HgIn2Se4 in I-4 / revPBE+D3 / lattice parameter a: 5.820 Å / c lattice constant: 11.517 Å [measured: a = 5.764, c = 11.8 Å]
skutterudite Ru4CeP12 / vdW-DF2 / lattice parameter a: 8.334 Å [measured: a = 8.038 Å (X-ray diffraction)]
Ni2P in P-62m / r2SCANh / lattice parameter a: 5.793 Å / c lattice constant: 3.321 Å [measured: a = 5.893, c = 3.402 Å (powder X-ray diffraction)]
AgZr2 in I4/mmm / BEEF-vdW / lattice parameter a: 3.258 Å / c lattice constant: 12.294 Å [measured: a = 3.246, c = 12.004 Å (X-ray powder diffraction)]
tetragonal TlS in I4/mcm / PBE0 / lattice parameter a: 7.934 Å / c lattice constant: 6.889 Å [measured: a = 7.79, c = 6.79 Å (powder X-ray diffraction at room temperature)]
Ag2GeS3 in Cmc21 / optB86b-vdW / lattice parameter a: 11.715 Å / b: 7.018 Å / c lattice constant: 6.498 Å [measured: a = 11.788, b = 7.075, c = 6.343 Å (300 K, synchrotron powder XRD, on the paper's own axes)]
Sn2K2S5 in C2/c / revPBE / lattice parameter a: 11.355 Å / b: 8.292 Å / c lattice constant: 11.864 Å / lattice parameter β: 108.18 degrees
rutile TiO2 in P42/mnm / rVV10 / lattice parameter a: 4.648 Å / c lattice constant: 2.982 Å [measured: a = 4.58 Å (rutile)]
LiBO2 in P21/c / DFT-r2SCAN / lattice parameter a: 5.819 Å / b: 4.354 Å / c lattice constant: 6.412 Å / lattice parameter β: 114.88 degrees [measured: a = 5.853, b = 4.346 Å (monoclinic, infinite BO2 chains, single crystal, P2_1/c setting, single-crystal XRD, on the paper's own axes)]
BaSO4 in Pnma / DFT-PBE / lattice parameter a: 8.984 Å / b: 5.548 Å / c lattice constant: 7.259 Å [measured: a = 8.884, b = 5.456, c = 7.157 Å (diffraction, on the paper's own axes)]
ReCl3 in R-3m / revPBE (remark: it relaxed far from the starting structure) / lattice parameter a: 10.498 Å / c lattice constant: 29.888 Å [measured: a = 10.33, c = 20.36 Å (single crystal, high-temperature form, hexagonal axes, X-ray diffraction)]
δ-Er2S3 / SCAN / lattice parameter a: 10.022 Å / b: 3.959 Å / c lattice constant: 17.441 Å / lattice parameter β: 98.56 degrees
stannite SnZnCu2Se4 / PBE0 / lattice parameter a: 5.703 Å / c lattice constant: 11.504 Å [measured: a = 5.684, c = 11.353 Å (stannite, XRD)]
LiAlO2 in P41212 / r2SCANh / lattice parameter a: 5.147 Å / c lattice constant: 6.226 Å [measured: a = 5.169, c = 6.268 Å]
Ni3Ti-type Pd3Zr / MS2 / lattice parameter a: 5.620 Å / c lattice constant: 9.225 Å [measured: a = 5.612, c = 9.235 Å (DO24)]
Cu3Bi6S10I in Pnma / DFT (LDA) / lattice parameter a: 17.076 Å / b: 3.926 Å / c lattice constant: 26.811 Å [measured: a = 17.476, b = 4.008, c = 27.391 Å (296 K, diffraction, on the paper's own axes)]
B1 ScN / PBE+D3 / lattice parameter a: 4.471 Å [measured: a = 4.496 Å (face-centred cubic)]
BaSn5 in P6/mmm / optB86b-vdW / lattice parameter a: 5.408 Å / c lattice constant: 7.066 Å [measured: a = 5.37, c = 7.097 Å (hexagonal, single crystal, 300 K, single-crystal X-ray diffraction)]
perovskite CoKF3 in Pm-3m / HSE06+D3 / lattice parameter a: 4.050 Å [measured: a = 4.071 Å (diffraction)]
danburite (CaSi2B2O8) / r2SCAN+D4 / lattice parameter a: 8.000 Å / b: 7.717 Å / c lattice constant: 8.749 Å [measured: a = 8.037, b = 7.722, c = 8.757 Å (298 K, diffraction, on the paper's own axes)]
ZnErCsTe3 in Cmcm / HSE06+D3 / lattice parameter a: 4.297 Å / b: 16.335 Å / c lattice constant: 11.380 Å [measured: a = 4.36, b = 16.706, c = 11.534 Å (153 K, diffraction, on the paper's own axes)]
In2Te3 in Imm2 / BLYP / lattice parameter a: 4.601 Å / b: 13.903 Å / c lattice constant: 6.707 Å
rock-salt SrTe in Fm-3m / MS2 / lattice parameter a: 6.681 Å [measured: a = 6.66 Å (NaCl type, 298 K)]
β-FeSi2 / r2SCAN+rVV10 / lattice parameter a: 9.795 Å / b: 7.694 Å / c lattice constant: 7.743 Å [measured: a = 9.863, b = 7.791, c = 7.833 Å (diffraction, on the paper's own axes)]
Tl2BiP2S7 in C2/c / r2SCAN+D4 / lattice parameter a: 23.114 Å / b: 6.722 Å / c lattice constant: 18.675 Å / lattice parameter β: 120.97 degrees
MnCoNiLi3O6 in C2 / r2SCAN+rVV10 / lattice parameter a: 4.938 Å / b: 8.521 Å / c lattice constant: 4.977 Å / lattice parameter β: 109.42 degrees
B2 CsBr / DFT-r2SCAN / lattice parameter a: 4.324 Å [measured: a = 4.3 Å (CsCl type)]
defect stannite In2HgTe4 / DFT-r2SCAN / lattice parameter a: 6.264 Å / c lattice constant: 12.846 Å [measured: a = 6.186, c = 12.37 Å (defect stannite)]
Heusler alloy TiRu2Ge / DFT-PBE / lattice parameter a: 6.082 Å [measured: a = 6.034 Å (polycrystal, 300 K, powder X-ray diffraction)]
rock salt CaS / DFT-r2SCAN / lattice parameter a: 5.696 Å [measured: a = 5.68 Å (cF8)]
Sn4As3 in R-3m / MS2 / lattice parameter a: 4.105 Å / c lattice constant: 36.220 Å [measured: a = 4.087, c = 36.045 Å (X-ray diffraction)]
InYBa2Se5 in Cmc21 / revPBE+D3 / lattice parameter a: 4.242 Å / b: 18.562 Å / c lattice constant: 13.218 Å [measured: a = 4.252, b = 18.74, c = 13.271 Å (153 K, diffraction, on the paper's own axes)]